First-principles data

According to DFT (r2SCAN), Sb substituting for Cd (site 2 of 2) in Cd3HgTe4 [I-42m] (1 in 15) has a lattice constant a of 6.581 Å, a lattice constant c of 13.27 Å, a mean distance from the doped site to its 4 nearest neighbours of 3.006 Å and a change in volume per atom of 1.771 %.
When Tl3AsSe3 (R3m) is measured, a = 9.87, c = 7.094 Å (single crystal, single-crystal X-ray diffraction) and the density is 7.83 g/cm³. According to DFT (r2SCAN), rhombohedral thallium arsenic selenide [No. 160] has a lattice constant a of 10.08 Å, a lattice constant c of 7.191 Å, a density of 7.284 g/cm³, a mean distance to the nearest neighbour of 2.733 Å and a mean distance from Se to its nearest neighbour of 2.402 Å.
According to DFT (r2SCAN), tetragonal HfZrBi [No. 107] has a lattice constant a of 3.778 Å, a lattice constant c of 9.750 Å, a density of 11.42 g/cm³, a mean distance to the nearest neighbour of 3.113 Å and a shortest distance between two atoms of 3.111 Å.
At the DFT-PBEsol level, Pb substituting for Mg in MgFe2 [Fd-3m] (1 in 8) shows a lattice constant a of 6.816 Å, a mean distance from the doped site to its 16 nearest neighbours of 2.882 Å and a change in volume per atom of 2.599 %.
According to DFT (r2SCAN), a substitutional In impurity at the Pd site in monoclinic CaPdSi [No. 14] (1 in 8) has a lattice constant a of 5.893 Å, a lattice constant b of 5.732 Å, a lattice constant c of 7.859 Å, a mean distance from the doped site to its 3 nearest neighbours of 2.657 Å and a change in volume per atom of 1.884 %.
According to DFT (r2SCAN), Cu substituting for Co in Y2CoZn [Fm-3m] (1 in 8) has a lattice constant a of 6.895 Å, a mean distance from the doped site to its 8 nearest neighbours of 3.031 Å and a change in volume per atom of 0.851 %.
According to hybrid DFT (HSE06), Mo substituting for Ta (site 2 of 2) in SrTa4O11 [P6322] (1 in 8) has a lattice constant a of 6.287 Å, a lattice constant c of 12.26 Å, a mean distance from the doped site to its 6 nearest neighbours of 1.965 Å and a change in volume per atom of -0.438 %.
According to DFT (r2SCAN), a substitutional Cl impurity at the N site (next to 4 Nb, 1 Ti and 1 Zr) in tetragonal Zr$_{2}$TiNbN$_{4}$ [No. 99] (1 in 16) has a lattice constant a of 3.206 Å, a lattice constant c of 9.022 Å, a mean distance from the doped site to its 6 nearest neighbours of 2.519 Å and a change in volume per atom of 3.733 %.
According to hybrid DFT (HSE06), Fe substituting for Sc in thortveitite (Sc2Si2O7) [C2/m] (1 in 8) has a lattice constant a of 6.470 Å, a lattice constant b of 8.472 Å, a lattice constant c of 4.684 Å, a mean distance from the doped site to its 6 nearest neighbours of 2.051 Å and a change in volume per atom of -0.964 %.
At the DFT (r2SCAN) level, monoclinic SrAlSiN$_{3}$ [No. 4] shows a lattice constant a of 5.691 Å, a lattice constant b of 5.159 Å and a lattice constant c of 5.726 Å.
At the DFT (r2SCAN) level, a substitutional Mn impurity at the Si site (10-fold site) in orthorhombic pentatantalum trisilicide [No. 69] (1 in 12) shows a lattice constant a of 9.257 Å, a lattice constant b of 9.258 Å, a lattice constant c of 11.87 Å, a mean distance from the doped site to its 10 nearest neighbours of 2.781 Å and a change in volume per atom of 0.652 %.
According to DFT (r2SCAN), As substituting for N in pyrite-type PdN2 [Pa-3] (1 in 32) has a lattice constant a of 5.079 Å, a mean distance from the doped site to its nearest neighbour of 1.739 Å and a change in volume per atom of 3.805 %.